First-principles data

formula; symmetry; system; theory; remark; result; measured
Au3 Pd1 Sn4; P2/m; uniaxial strain ∥ [100]: -2%; GGA-PBE; -; "largest Au–ligand distance in the first coordination shell 2.976 angstrom; average transverse strain 0.640 %"; -
Co1 F6 Ti1; Fm3̄m; -; r2SCAN+rVV10; not the ground state; V/N 14.3 A^3/atom; -
Al6 Ba1 Hf1 Ni4; P6/mmm; uniaxial strain ∥ [11̄00]: -3%; GGA-PBEsol; -; "a 5.170 angstrom; unit-cell parameter c 7.976 angstrom; ρ_calc 6.275 g/cc; nearest-neighbor distance averaged over all atoms 2.540 angstrom; shortest Ni–X distance (X in the first shell) 2.430 angstrom; largest Ni–ligand distance in the first coordination shell 2.588 angstrom"; -
WMoO6; -; sheet, -2% biaxial strain in its plane; GGA-PBE; doubtful; VBM depth below vacuum 8.54 eV; -
Mo4Re; C2/m; -; PET-OMat-S (machine-learned potential); -; V/N 15.6 A^3/atom; -
pyrargyrite (silver thioantimonite); -; -; PW91; -; conduction-band effective mass 0.43 m_e; -
Ga2SeS; P-6m2; -; PBE+D3(BJ); -; bulk elastic modulus 32 GPa; -
Al2 As1 P1; P3m1; -; GGA-PBE; -; V/N 22.3 A^3/atom; -
Al4 Ga1 P5; Imm2; -; GGA-PBE; -; V/N 20.9 A^3/atom; -
Pt3NiSiGe3; Pm; -; GGA-PBE; doubtful: it includes the strain energy of another functional's geometry; formation energy per atom -0.47 eV/atom; -
α-Ti; P63/mmc; +2.4% biaxial strain in the (0001) plane; revTPSS; -; computed band gap Eg 0.00 eV; unstrained Ti (P63/mmc): band gap 0 eV (a metal, no gap)
Pd1 Pt1 Zn2; Pmmm; (001) biaxial strain, ε = +2%; GGA-PBE; doubtful: it includes the strain energy of another functional's geometry; E_strained − E_unstrained -5.511 meV/atom; -
Al2 La1 O6 Y1; I4̄2m; -; SevenNet-l3i5 (machine-learned potential); -; V/N 10.8 A^3/atom; -
A15 Ti3Ir; Pm-3n; -; r²SCAN; -; V/N 15.6 A^3/atom; volume 15.64 Å³/atom (diffraction)
C1 Ge3; R3m; -; GGA-PBE; -; V/N 17.9 A^3/atom; -
MnFeNi2; Pmmm; -1.2% biaxial strain in the (001) plane; MEAM (force field); -; V/N 11.5 A^3/atom; -
Pb2HfTaO6; P4/mmm; +1% biaxial strain in the (001) plane, other dimensions held; GGA-PBE; -; density of electronic states g(E) within roughly 0.2 eV on either side of the Fermi level 0.332 states/eV per atom; -
S8 Sn3 Ti1; R3̄m; -; PET-OMat-S (machine-learned potential); -; "isotropic shear modulus μ (Hill approximation) 25.51 GPa; aggregate Young's modulus Y (VRH) 62.44 GPa; elastic stiffness coefficient c11 75.68 GPa; elastic stiffness coefficient c12 21.04 GPa; elastic stiffness coefficient c13 16.60 GPa; elastic stiffness coefficient c33 79.18 GPa"; -
TiVC2; R-3m; -; r²SCAN; -; "density of electronic states g(E) within roughly 0.2 eV on either side of the Fermi level 0.398 states/eV per atom; mean magnitude of the group velocity on the Fermi surface 4.302 10⁵ m/s"; -
Cs2ReCl6; Fm-3m; -; GGA-PBEsol; -; V/N 29.6 A^3/atom; volume 29.96 Å³/atom (diffraction)
Ir1 Ni3 Si8; R3̄m; (0001) biaxial strain, ε = +2.4%; r²SCAN; -; V/N 14.1 A^3/atom; -
Al2 Ni1 Ti1; Fm3̄m; -; GGA-PBE; -; formation energy per atom -0.32 eV/atom; -
Ge4C; Imma; -; DFT-LDA; without LO-TO splitting; highest phonon wavenumber at q = 0 (without LO–TO splitting) 666 cm⁻¹; -
Ni2 Si1 Ta3; Fd3̄m; pressure: 10 GPa; GGA-PBEsol; -; V/N 13.6 A^3/atom; -
K1 O6 Si2 Y1; I4̄2m; -; MACE-MPA-0+D3(BJ) (machine-learned potential); without LO-TO splitting; highest phonon wavenumber at q = 0 (without LO–TO splitting) 877 cm⁻¹; -
Ge1 Si1; R3̄m; ε_biax = +1.5% in the (0001) plane, all other strains zero; GGA-PBEsol; -; computed minimum direct energy gap 0.270 eV; -
Cd1 Mg1 S4 Zn2; P3m1; -; r²SCAN; -; computed band gap Eg 2.03 eV; -
Mo1 Se8 W3; -; two-dimensional (2D) nanosheet, ε_biax = +1% in plane; LAK; -; electron affinity (EA) 3.84 eV; -
Bi1 Ge1 In1 Te4; -; two-dimensional (2D) nanosheet, ε_biax = +0.5% in plane; GGA-PBE; -; conduction-band effective mass 0.24 m_e; -
wurtzite boron phosphide; -; pressure: 5 GPa; WC; -; computed band gap Eg 0.88 eV; BP (F-43m) at ambient pressure: band gap 2.1 eV
As1 Nb1 P1 Ta1; Imm2; (100) biaxial strain, ε = -0.8%; GGA-PBEsol; doubtful: the k-mesh, or the interpolation on it, may be too coarse; density of electronic states g(E) within roughly 0.2 eV on either side of the Fermi level 0.148 states/eV per atom; -
As1 Ga1 In1 P1; R3m; -; DFT-LDA; -; lowest optical phonon frequency at Γ (imaginary shown as negative) 54.69 cm⁻¹; -